Calculated properties

Formula  Space group  Case  experiment  Functional  Remark  Result
Sc3GaO  Pm-3m  (110) surface  -  r2SCAN  -  surface formation energy 1.48 J m⁻²
Sr$_3$TeO$_6$ (strontium orthotellurate)  R$\bar{3}$, rhombohedral  -  Sr3TeO6 (P-1): volume 14.36 Å³/atom (296 K, diffraction)  PBEsol  -  V/N 14.9 A^3/atom
Tm$_2$InTe  R$\bar{3}$m, rhombohedral  -  -  r2SCAN  -  crystallographic density D$_x$ 8.54 g/cm³; E$_{hull}$ (compound itself excluded from the hull) 82 meV per atom; DOS(E$_F$) 0.35 per eV per atom
V$_6$IrSi(110) slab  Pm$\bar{3}$, cubic  -  -  r2SCAN  -  electron work function 4.13 eV
FeTiTe  F$\bar{4}$3m, cubic  -  -  r²SCAN+rVV10  with spin-orbit coupling  E$_{hull}$ (compound itself excluded from the hull) 133 meV per atom
ZrAuGa$_2$  P4/mmm, tetragonal  -  -  r²SCAN+rVV10  -  magnetization M 0.00 μB per atom
NaPO$_2$NH  R$\bar{3}$, rhombohedral  face: (0 0 1)  -  r²SCAN, with faces that a learned potential relaxed and DFT didn't  -  formation energy of a 5 nm nanoparticle from MLIP-relaxed slabs (no DFT relaxation) -1.593 eV atom⁻¹
half-Heusler MgPdSb  F-43m  -  -  r2SCAN  -  crystallographic density D$_x$ 6.72 g/cm³; E$_{hull}$ (compound itself excluded from the hull) -52 meV per atom; E$_{coh}$ per atom 3.45 eV atom⁻¹; DOS(E$_F$) 0.40 per eV per atom
Zn$_2$TaN$_3$  Cmc2$_1$, orthorhombic  -  Zn2TaN3 (alloy, P63mc): band gap 2.4 eV (film, UV-Vis absorption)  r²SCANh  -  calculated bandgap energy 3.43 eV
Cd4ZnS5  Cmc21  -  -  r2SCAN  -  bulk elastic modulus 63 GPa
quadruple perovskite LaMn$_3$Cr$_4$O$_{12}$  -  -  -  r²SCAN+U  -  magnetization M 0.00 μB per atom
AgCuCdGeSe$_4$  I$\bar{4}$, tetragonal  -  -  HSE06+D3  -  calculated direct band gap 0.95 eV; calculated band gap including spin-orbit coupling 0.86 eV; crystallographic density D$_x$ 5.87 g/cm³; E$_{hull}$ (compound itself excluded from the hull) 12 meV per atom
BaAgZn  P63/mmc  -  -  r2SCAN  -  V/N 28.9 A^3/atom
Mg$_2$FeIr$_5$B$_2$  P4/mbm, tetragonal  -  -  r²SCAN+rVV10  -  magnetization M 0.00 μB per atom
chalcopyrite zinc silicon arsenide  -  -  -  r²SCAN+D4  -  magnetization M 0.00 μB per atom
CaAu$_2$(031) slab  Imma, orthorhombic  -  -  r2SCAN  -  electron work function 3.20 eV
spinel Lu$_2$MgS$_4$  -  interstitial H atom  -  r²SCAN+rVV10, against HSE06's band edges  -  depth ΔE of the deepest defect level from the closer of E$_c$ and E$_v$ 0.88 eV; E$_C$ − E$_D$ 0.88 eV; acceptor transition level relative to the valence band maximum 1.99 eV
Ba$_9$In$_3$O$_2$  P$\bar{3}$m1, trigonal  -  -  r²SCAN+rVV10  -  crystallographic density D$_x$ 5.26 g/cm³; E$_{hull}$ (compound itself excluded from the hull) 33 meV per atom; E$_{coh}$ per atom 3.50 eV atom⁻¹; DOS(E$_F$) 0.92 per eV per atom
ordered Mg$_{0.25}$Cd$_{0.75}$S  P$\bar{4}$m2, tetragonal  -  -  r2SCAN  -  calculated bandgap energy 2.00 eV
ordered In$_2$Sn$_{0.125}$Ge$_{0.875}$Te$_4$(121) slab  I$\bar{4}$, tetragonal  -  -  r2SCAN  may be polar  surface formation energy 0.24 J m⁻²
Zn$_3$InGaO$_6$  R3m, rhombohedral  -  -  HSE06  -  calculated direct band gap 2.80 eV
La$_8$V$_7$MoO$_{32}$  P1, triclinic  -  -  HSE06  -  ΔE$_f$ -3.07 eV atom⁻¹
LaFeSi  P4/nmm, tetragonal  -  -  r2SCAN  -  minimum site-exchange energy of two unlike atoms 2.20 eV
Mg4Ga7AlSn4N16  I-4  -  -  r²SCANh  -  V/N 12.4 A^3/atom